Compound & Symmetry & System & measured & Method & Remark & Result \\
\hline
YPb2NbO6 & C2/m & - & - & r2SCAN & without LO-TO splitting & highest phonon wavenumber at q = 0 (without LO–TO splitting) 770 cm⁻¹ \\
PtS$_{3}$SeSn & Cm, monoclinic & uniaxially strained by +3% along [001] & - & HSE06+D3(BJ) & - & frequency of the lowest Γ-point optical mode (negative values denote imaginary frequencies) 94.36 cm⁻¹ \\
ordered Sc$_{0.6}$In$_{0.2}$Al$_{0.2}$N & R3m, rhombohedral & - & - & r2SCAN & - & computed smallest direct gap 2.055 eV \\
ordered Zn$_{0.5}$Cd$_{0.5}$O$_{2}$ & P2$_{1}$/c, monoclinic & - & - & r²SCAN+rVV10 & - & E$_{form}$ -0.8 eV per atom \\
FeNbPt$_{2}$ & P4/mmm, tetragonal & - & - & PET-OMat-S (machine-learned potential) & - & frequency of the lowest Γ-point optical mode (negative values denote imaginary frequencies) 84.47 cm⁻¹ \\
rock-salt InAs & Fm-3m & - & InAs (F-43m): band gap 0.36 eV (300 K) & r²SCAN+D4 & - & computed E$_{gap}$ 0.0 eV \\
AuC$_{2}$Cs & P4/mmm, tetragonal & - & - & PET-OMat-S (machine-learned potential) & - & E$_{form}$ 0.1 eV per atom \\
Sr2Au3Pb & R-3m & - & - & HSE06 & - & volume per atom 25 A^3/atom \\
ordered Mg$_{0.5}$Cd$_{0.5}$Se$_{0.5}$Te$_{0.5}$ & R3m, rhombohedral & under 4 GPa pressure & - & WC & - & computed E$_{gap}$ 1.1 eV \\
A15 SnV$_{3}$ & - & biaxially strained by +0.5% in the (001) plane & - & PBEsol & - & electronic density of states near the Fermi level (within about 0.2 eV) 1.556 states/eV per atom; strain energy 0.043 meV per atom; mean in-plane stress (negative in compression) 0.560 GPa \\
Sr5N2S2 & C2/m & - & - & r2SCAN & doubtful & static ε$_{r}$ 16 \\
half-Heusler NbRuSb & - & biaxially strained by -2.4% in the (001) plane & - & MACE-MPA-0 (machine-learned potential) & - & volume per atom 19 A^3/atom \\
B20 RuSi & - & uniaxially strained by -0.5% along [110] & unstrained RuSi (P213): band gap 0.26 eV (electrical transport) & vdW-DF3-opt2 & - & computed E$_{gap}$ 0.2 eV \\
ordered Ba$_{1.5}$Sr$_{0.5}$SnS$_{4}$ & C2, monoclinic & - & - & r²SCAN+SOC & - & volume per atom 30 A^3/atom \\
Cu$_{5}$In & R32, rhombohedral & - & - & PBEsol & - & electronic density of states near the Fermi level (within about 0.2 eV) 0.296 states/eV per atom; unscreened plasma energy averaged over polarisation directions 7.888 eV; intraband plasma energy for polarisation parallel to the basal plane 7.547 eV; c-axis unscreened plasma energy 8.530 eV; orientationally averaged ρλ figure of merit 8.546 10⁻¹⁶ Ω m²; (ρλ)_ab 9.229 10⁻¹⁶ Ω m² \\
Li$_{2}$SnTe$_{4}$Zn & I-42m, tetragonal & - & - & PBEsol & doubtful: two programs disagree under PBEsol & c-axis lattice thermal conductivity at room temperature 2.236 W/(m K) \\